First-principles data

compound; symmetry; method; computed band gap [eV]; experiment
ordered Mg₀.₂₅Zn₀.₇₅O; Pmn2₁; GW (G0W0 from r2SCAN); 3.8; Mg0.25Zn0.75O (alloy, P63mc): band gap 3.83 eV (film, optical absorption)
La₂CeAlBr₃; P4/mmm; HSE06; 0.0; -
KCuZnF6; Imma; HSE06; 2.7; -
NiSnCl₆; P3̄1c; HSE06; 4.2; -
Ag₂ZnAuCl₆; P1; HSE06; 1.7; -
K₆PuBr₈; R3̄; HSE06; 1.5; -
RbPTeO₅; P1̄; r2SCAN; 4.5; -
ZrIrGe; Pnma; r2SCAN; 0.0; band gap 0 eV (a metal, no gap)
SrMnO₂I; Cmcm; HSE06; 3.6; -
Ag₃IrF₆; P2₁/c; HSE06; 2.0; -
Na₄HgPu₃S₈; R3̄m; HSE06; 0.0; -
Ba₄In₂Se₂S₅; P4/mbm; HSE06; 3.1; -
KAg₂MoCl₈; P1̄; HSE06; 0.0; -
AgIrBr₆; C2/m; r2SCAN+rVV10; 0.0; -
Mg2GaTaN4; Pmn21; r2SCAN; 3.6; -
Ti₂Fe₃Ge₂; R3m; HSE06; 0.0; -